DFT results

trigonal Se by PBEsol -> calculated smallest direct gap 0.453 eV [measured: smallest direct gap 1.95 eV (at an unstated temperature)]
C (Fd-3m), -1% biaxial strain in the (001) plane by HSE06+D4 -> calculated smallest direct gap 6.895 eV [measured: unstrained C (diamond, Fd-3m): smallest direct gap 7.12 eV (natural diamond, onset of direct absorption, optical absorption)]
monoclinic YSc2In2N5 (Cm, #8), +2% biaxial strain parallel to (001) by PBE -> calculated smallest direct gap 1.346 eV
high quartz (SiO2), uniaxial strain ε = +1.5% along [1-100] by PBEsol -> calculated smallest direct gap 5.667 eV [measured: unstrained SiO2 (P42/mnm): optical gap 8.75 eV (single crystal, 290 K, optical absorption threshold)]